Computed values

crystal  symmetry  system  functional  remark  result  observed
w-AlN  -  Zn_Al defect, in its lowest form at each charge  DFT-HSE06  a charge isn't stable at this strain; not checked against measurements  formation enthalpy change of the defect in charge state +1 with +2% equibiaxial strain in the (001) plane, Fermi energy at the valence-band edge -68 meV  -
In-substituted wurtzite Al0.75Sc0.25N (4.17% cation-site substitution)  -  stress-free, one quasi-random Al34Sc12In2N48 cell, single domain  DFT (LDA)  the same calculation in r2SCAN+rVV10 missed its lab check  piezoelectric charge coefficient (d33) 16.9 pm/V; piezoelectric charge coefficient (d31) -6.4 pm/V; piezoelectric charge coefficient (d15) -3.2 pm/V; piezoelectric strain coefficient d33,f of a laterally clamped film, along c 9.74 pm/V  -
Al-terminated RuAl(100) slab with Ga substituted at one Al site 2.8 Å below the surface  -  -  rev-vdW-DF2  -  h_Ga above the clean-surface top atomic plane -2.80 Å; Ga displacement from the ideal lattice site 0.01 Å; distance from the gallium atom to its nearest ruthenium neighbor 2.58 Å; distance from the gallium atom to its nearest aluminum neighbor 2.83 Å; Bader charge on Ga 0.40 e; maximum displacement of the host atoms 0.02 Å  -
O2 adsorbed on fluorinated bixbyite In2O3(111), with 3.4 bridging F per nm²  -  coverage 0.56 per nm², intact  ωB97M-V//r2SCAN+rVV10  not checked against measurements  adsorbate binding energy E_b (more negative = stronger binding) -0.22 eV  -
α-quartz SiO2  P3221  Hf on Si's site next to interstitial O, charge -2  DFT-r2SCAN  such values missed their lab check  defect-induced change in the 1s binding energy of one oxygen atom 2.9 Å from the center of the defect (initial-state model, relative to the perfect crystal) -2.65 eV; initial-state ΔE_B(O 1s), defective minus perfect crystal, for a single atom 3.1 Å from the defect centre (lower signed value of 2 site types there) -3.07 eV; O 1s BE shift vs. defect-free bulk in the initial-state approximation (single atom 3.1 Å from the defect centre, higher-valued of 2 environments at this distance) -2.17 eV; defect-induced change in the 1s binding energy of one oxygen atom 3.2 Å from the center of the defect (initial-state model, relative to the perfect crystal) -2.65 eV; defect-induced change in the 1s binding energy of one oxygen atom 3.8 Å from the center of the defect (initial-state model, relative to the perfect crystal) -1.91 eV; defect-induced change in the 1s binding energy of one oxygen atom 4.4 Å from the center of the defect (initial-state model, relative to the perfect crystal) -2.85 eV  -
Cu3Ti-type Cu3Sn  -  with the a axis shorter than b  RPBE  -  lattice parameter a 4.3788 Å; b lattice parameter 5.6007 Å; unit cell dimension c 4.9321 Å  a = 4.32, b = 5.49, c = 4.74 Å (diffraction, on the paper's own axes)
clean copper (111) surface  -  reaction Hf(NMe2)4 → C8H23HfN4* + H* (by C-H scission; Hf(NMe2)4 = tetrakis(dimethylamido)hafnium) at a full inhibitor layer of butylamine (bound by BuNH2 → C4H10N* + ½ H2; 6.1 per nm²), less one molecule per cell,, 1.48 nm² cell  r2SCAN+rVV10  -  reacting C-H distance at the transition state 2.19 Å; reacting H-Cu distance at the transition state 1.62 Å; reacting C-Cu distance at the transition state 3.77 Å  -
the gas-phase addition WO2Cl2 + Si2H6 → WO(SiH3O)(SiH3)Cl2  -  -  ωB97X-D3(BJ)  -  Hirshfeld charge at the W center of the product 0.65 e; Hirshfeld partial charge on Si at the reaction center of the product 0.42 e  -
amorphous ternary oxide containing indium and gallium in a mole ratio of 2 to 1  -  O atom (bonded to 3 In and 1 Ga; 2.44 Å from the defect) at interstitial H (charge +1; as a hydroxyl; nearest metals In at 2.5 Å, In at 2.6 Å, Ga at 2.6 Å, In at 2.6 Å and In at 2.7 Å)  LAK on r2SCAN geometries  such values missed their lab check; a learned potential made the glass  ¹⁷O quadrupolar coupling constant C_Q 1.65 MHz  -
ZrI4 adsorbed on Si-terminated ZrSi2(021) (axes c < a < b)  -  -  optB88-vdW//rev-vdW-DF2  the same calculation in rev-vdW-DF2 missed its lab check on binding energies; some starts fell apart, so it may be short-lived  harmonic ΔG_ads at 200 °C, 10 Pa -0.86 eV; harmonic ΔG_ads at 300 °C, 10 Pa -0.59 eV; harmonic ΔG_ads at 400 °C, 10 Pa -0.31 eV  -
amorphous InGaZnO4 surface at a coverage of 6.9 OH per nm²  -  C atom (in C4H10Al; bonded to 3 H and C; C-C 1.53 Å) of reacted AlEt3 (split into C4H10Al (on O) and C2H5 (on Ga)), coverage 0.86 per nm²  r2SCAN+rVV10  one small patch, and a learned potential made the glass; the surface is metastable, as it has a lower form; other products may be lower  d_C-H 1.09 Å; Δz above the uppermost heavy atom of the adsorbate-free surface 2.1 Å  -
diamond cubic Si  Fd-3m  In on Si's site next to Zn on Si's site, charge 0, spin 1/2, about Cs symmetry, nucleus: Si with 3 Si at 2.33 to 2.37 Å and 1 Zn at 2.38 Å, with the most spin, mean of 2 alike  DFT-HSE06  the cell is far too small for this state; the isotropic part lacks core polarization  eigenvalue of A(²⁹Si) closest to zero -18.4 MHz; intermediate-magnitude principal value of the ²⁹Si hyperfine tensor -19.2 MHz; ²⁹Si HF tensor principal value A_ii (largest in magnitude) -68.0 MHz  -